| compound | space group | system | experiment | functional | remark | result |
|---|---|---|---|---|---|---|
| Li3Al2GaO6 | C2/m, no. 12 | - | - | r²SCAN+D3(BJ)-ATM | - | harmonic mean of the directional hole effective masses 1.335 mₑ; Voigt–Reuss–Hill shear modulus 107.7 GPa; modulus of elasticity (Hill average) 262.2 GPa; maximum zone-centre phonon frequency ω_max of the modelled cell 680.7 1/cm |
| WSSe | P-3m1, no. 164 | two-dimensional (2D) nanosheet, layer count 2 | WSSe (P3m1): optical gap 1.89 eV (film, 1 layer, 4 K, reflectance contrast and photoluminescence) | rev-vdW-DF2 | - | computed energy gap 1.13 eV |
| CoCu | C2/m | (100) surface, 8.2 Å film | - | PBE | - | average nearest-neighbor distance ⟨d_NN⟩ 2.443 Å; height difference between the highest and lowest nuclei in the film 6.345 Å; minimum distance between any two atoms 2.375 Å |
| ScInGa2B4N8 | C2 | - | - | PBE | doubtful: it includes the strain energy of another functional's geometry | E_f -0.57 eV atom⁻¹ |
| CaZn2Sb2 | P-3m1 | (10-11) surface, 6.9 Å film | - | r²SCAN | - | E_vac − E_CBM 3.62 eV |
| C54 titanium disilicide(010) surface | Fddd, no. 70 | d_slab = 6.1 Å | TiSi2 (Fddd): work function 3.95 eV | PBEsol | - | workfunction 4.74 eV |
| TaWTe4 | P-6m2, no. 187 | neutral antisite Ta on the W sublattice, relative to the pure elements, supercell of 24 atoms | - | PET-OMat-S (machine-learned potential) | doubtful: it includes the strain energy of another functional's geometry | defect formation energy -0.92 eV |
| A15 Ta3Au | Pm-3n, no. 223 | - | band gap 0 eV (A15, a metal, no gap) | PBEsol | - | computed energy gap 0.00 eV |
| MgScGaO4 | R3m | (11-20) surface, 8.2 Å film | - | SevenNet-0 (machine-learned potential) | doubtful: the cells may differ in a second way, such as a distortion that only some of them made, so their differences needn't come from the stated change | specific surface energy 1.13 J/m² |
| MnNiTe2(11-20) surface | R-3m, no. 166 | d_slab = 5.7 Å | - | PBEsol | - | average nearest-neighbor distance ⟨d_NN⟩ 2.571 Å; height difference between the highest and lowest nuclei in the film 3.653 Å; minimum distance between any two atoms 2.470 Å |
| MnFe2Ni3 | P2/m, no. 10 | - | - | PET-OMat-S (machine-learned potential) | - | bulk modulus K 119 GPa |
| GeSiO4(001) surface | P2_1, no. 4 | d_slab = 7.0 Å | - | LDA | - | E_vac − E_VBM 8.19 eV |